Computed values

Experimentally, AgSbS2 (miargyrite, monoclinic, Cc) has a band gap of 1.72 eV (powder, diffuse reflectance spectroscopy). According to HSE06, orthorhombic AgSbS2 (Pnma, #62) has a calculated smallest direct gap of 1.968 eV.
According to HSEsol, tetragonal NaH3ZnO3(100) surface (P4_2bc, #106) (10.7 Å thick film) has a calculated smallest direct gap of 4.328 eV.
According to HSE06, rhombohedral IrF3 (R-3c, #167) has a calculated smallest direct gap of 3.335 eV.
Experimentally, HfTe5 (Cmcm) has a band gap of 0.01 eV (single crystal, 4.2 K, magneto-infrared Landau level spectroscopy). According to LDA, HfTe5 (Cm) has a calculated smallest direct gap of 0.472 eV.
At the PBEsol+D3(BJ) level, rhombohedral Ag2TeCl6 (R-3, #148) shows a calculated smallest direct gap of 2.099 eV.
According to HISS+SOC, tetragonal CaZrV2O8 (I-4m2, #119) has a calculated smallest direct gap of 4.789 eV.
According to HISS, the (010) surface of MgHg2S3 (Imm2) (6.1 Å film) has a calculated smallest direct gap of 2.888 eV.
According to HISS, monoclinic Cd5SSe2Te2(010) surface (Cm, #8) (8.8 Å thick film) has a calculated smallest direct gap of 2.524 eV.
According to HSE06, orthorhombic BaSnS3(010) surface (Pnma, #62) (3.9 Å thick film) has a calculated smallest direct gap of 3.838 eV.
According to HSE06+D3, a 2D sheet of trigonal InGaSeTe (P3m1, #156) (1L nanosheet) has a calculated smallest direct gap of 1.235 eV.
At the HISS level, the (11-20) surface of ZnAlPS (R3m) (13.4 Å film) shows a calculated smallest direct gap of 3.143 eV.
According to HSE06, the (010) surface of Cd3S2Te (Fdd2) (19.2 Å film) has a calculated smallest direct gap of 1.965 eV.
Experimentally, bulk Y2O3 (cubic, Ia-3) has a band gap of 5.6 eV. According to HSE06, A-type Y2O3(10-11) surface (P-3m1, #164) (11.1 Å thick film) has a calculated smallest direct gap of 1.246 eV.
According to HSE06, triclinic ordered In0.5Al0.5Se (P-1, #2) has a calculated smallest direct gap of 1.385 eV.
According to HSE06, the (100) surface of Zn2ZrF8 (C2/m) (9.4 Å film) has a calculated smallest direct gap of 7.260 eV.
According to PBEsol, tetragonal Ga2GeTe(110) surface (I-42d, #122) (12.6 Å thick film) has a calculated smallest direct gap of 0.692 eV.
According to HISS, monoclinic CaZnAs(010) surface (C2/m, #12) (12.6 Å thick film) has a calculated smallest direct gap of 1.228 eV.
At the PBEsol+D3(BJ) level, monoclinic Al6P5Sb(100) surface (C2, #5) (11.8 Å thick film) shows a calculated smallest direct gap of 0.827 eV.
According to GW (G0W0@r²SCAN), tetragonal Rb2PdH2(001) surface (I4/mmm, #139) (12.7 Å thick film) (remark: doubtful) has a calculated smallest direct gap of 2.594 eV.
At the HSE06 level, trigonal Rb2YScS4(11-20) surface (P-3m1, #164) (3.9 Å thick film) shows a calculated smallest direct gap of 3.873 eV.
Experimentally, bulk LiInS2 (Pna21) has a band gap of 3.56 eV (295 K, optical transmittance). At the PBEsol level, orthorhombic LiInS2(100) surface (6.9 Å thick film) shows a calculated smallest direct gap of 1.844 eV.
At the HSE06 level, beta-NaBH4(110) surface (P4_2/nmc, #137) (9.0 Å thick film) shows a calculated smallest direct gap of 7.257 eV.
According to LDA, tetragonal Ag2CuInS4(100) surface (I-4, #82) (5.6 Å thick film) has a calculated smallest direct gap of 1.028 eV.
At the r2SCAN level, orthorhombic PbZrF6(110) surface (Cmme, #67) (15.6 Å thick film) shows a calculated smallest direct gap of 5.787 eV.